First-principles data

Crystal & Symmetry & System & Method & Remark & Result & observed \\
\hline
W$_2$MoCr & #225 & - & r²SCAN & - & density 14.48 g/cm3; nearest-neighbor distance averaged over all atoms 2.678 Å; lattice constant a 6.184 Å; avg. NN distance at the W site (8 neighbors) 2.678 Å & - \\
Na4TlI5 & Immm & - & rev-vdW-DF2 & - & volume 35.4 A^3/atom & - \\
Al$_6$WO$_{12}$ & #148 & P = 6 GPa & PBEsol & - & volume 8.9 A^3/atom & - \\
SrPt$_2$Hg$_3$ & #191 & sheared by +3.38% between the [0001] and [11$\bar{2}$0] axes & PBEsol & - & nearest-neighbor distance averaged over all atoms 2.850 Å; minimum distance from Hg to its nearest neighbors 2.731 Å; maximum first-shell Hg–neighbour separation r$_{max}$ 2.958 Å & - \\
CoSn$_2$ & #140 & +2.4% [100] uniaxial strain & r²SCAN & without LO-TO splitting & highest optical phonon frequency at Γ 223 1/cm & - \\
Au$_4$GeBi$_2$S & #139 & - & HSE06 & - & volume 21.5 A^3/atom & - \\
roquesite (CuInS$_2$) & - & -3% biaxial strain parallel to (100) & B3LYP & - & volume 22.1 A^3/atom & unstrained CuInS2 (I-42d): volume 21.22 Å³/atom (diffraction) \\
La$_6$Zn$_4$AlSi & #139 & - & HISS & - & calculated electronic band gap 0.00 eV & - \\
rock-salt GaN & Fm-3m & -2% biaxial strain in the (111) plane & GFN1-xTB (tight binding) & - & volume 10.7 A^3/atom & unstrained GaN (P63mc): volume 11.52 Å³/atom (diffraction) \\
TlAg$_2$InCl$_6$ & #148 & - & r²SCAN & - & heat of formation -1.06 eV per atom & - \\
TaPdGe$_2$ & #129 & - & r²SCAN & - & electronic density of states near the Fermi level (within about 0.2 eV) 0.511 states/eV per atom & - \\
Sc$_2$PdAu & #123 & - & r²SCAN & - & volume 18.6 A^3/atom & - \\